Calculated properties

## Na$_{2}$ThPbSeS$_{3}$ (Pm, #6)
r2SCANh+SOC results
volume: 25.8 Å³/atom

## Au$_{2}$NiIn (I-4m2, #119)
r2SCAN+rVV10 results
volume: 16.2 Å³/atom

## Y2Co2Ga (Immm)
r²SCAN results
volume: 18.1 Å³/atom

## TaGe (Cmcm)
r²SCAN results
volume: 16.7 Å³/atom

## Ba$_{2}$SrO$_{3}$ (Immm, #71), -3% uniaxial deformation along [010]
r²SCAN results
volume: 19.6 Å³/atom

## ordered Hf$_{2}$In$_{0.5}$Al$_{0.5}$ (P-6m2, #187)
r2SCAN+SOC results
volume: 20.6 Å³/atom

## Ga4NAs2Sb (I-42m)
GGA-PBEsol results
volume: 20.3 Å³/atom

## LiAg$_{3}$TiSe$_{3}$S (R3m, #160)
PBEsol+U results
volume: 24.1 Å³/atom

## VMoNbS$_{6}$ (Cm, #8), (001) biaxial strain, ε = +1%
r2SCAN+D3(BJ) results
volume: 18.2 Å³/atom

## Y3As2Bi (P-3m1)
HSE results
volume: 26.6 Å³/atom

## Y$_{3}$Sc$_{2}$GaN$_{6}$ (Cmmm, #65)
SG4 results
volume: 12.7 Å³/atom

## Cu2AlGaSTe3 (P1)
GGA-PBEsol results
volume: 24.4 Å³/atom

## AgSbS (Pnma, #62)
r²SCAN results
volume: 27.1 Å³/atom

## Zn$_{6}$Se$_{5}$O (Pm, #6)
r²SCAN results
volume: 20.7 Å³/atom

## monoclinic gallium(III) sulfide (Cc, #9), (001) biaxial strain, ε = +2.4%
GGA-PBEsol results
volume: 22.2 Å³/atom
measured: unstrained Ga2S3 (Cc): volume = 21.34 Å³/atom (294 K, diffraction)

## GeCl$_{3}$ (R-3, #148)
optB88-vdW results
volume: 29.5 Å³/atom

## K$_{2}$InI$_{5}$ (C2, #5)
r²SCAN results
volume: 50.3 Å³/atom

## Ga$_{2}$GeS (I-42d, #122)
HSE results
volume: 22.3 Å³/atom

## PdCuZn$_{2}$ (P4/mmm, #123)
r²SCAN results
volume: 13.3 Å³/atom

## B19 TiPt (Pmma, #51)
EAM (force field) results
volume: 16.2 Å³/atom
measured: TiPt (Pm-3m): volume = 16.26 Å³/atom (diffraction)

## Ba2CaGeTe4 (P2/m)
LDA results
volume: 33.8 Å³/atom

## CsBeP (P4/nmm)
r²SCAN results
volume: 24.8 Å³/atom

## Zr$_{2}$AuCu (Cmmm, #65)
r2SCAN+rVV10 results
volume: 18.3 Å³/atom

## CrSnS$_{2}$ (R-3m, #166)
r²SCAN results
remark: not the ground state
volume: 21.1 Å³/atom

## Ca$_{2}$CuO$_{2}$F$_{2}$ (I4/mmm, #139)
GGA-PBEsol results
volume: 12.6 Å³/atom

## 3R graphite (carbon), (0001) biaxial strain, ε = -1.6%
GFN1-xTB (tight binding) results
volume: 8.3 Å³/atom
measured: unstrained C (R-3m): volume = 8.74 Å³/atom (diffraction)

## Ag$_{2}$TlGaSSe$_{3}$ (P1, #1)
r2SCAN-L results
volume: 26.3 Å³/atom

## Cu$_{2}$Te$_{2}$S (C2/m, #12), (001) biaxial strain, ε = +3%
GGA-PBEsol results
volume: 22.1 Å³/atom

## ordered Cd$_{0.5}$Hg$_{0.25}$Zn$_{0.25}$Se (P3m1, #156)
PET-MAD-S 1.6+D3(BJ) (machine-learned potential) results
volume: 27.0 Å³/atom

## ZnAl$_{4}$Sb$_{4}$S (R3m, #160)
LDA results
volume: 26.5 Å³/atom

## V$_{4}$W (R-3m, #166), at a pressure of 12 GPa
BEEF-vdW results
volume: 13.3 Å³/atom

## PdNi$_{2}$ZnCd$_{2}$ (I4mm, #107)
AM05 results
volume: 14.0 Å³/atom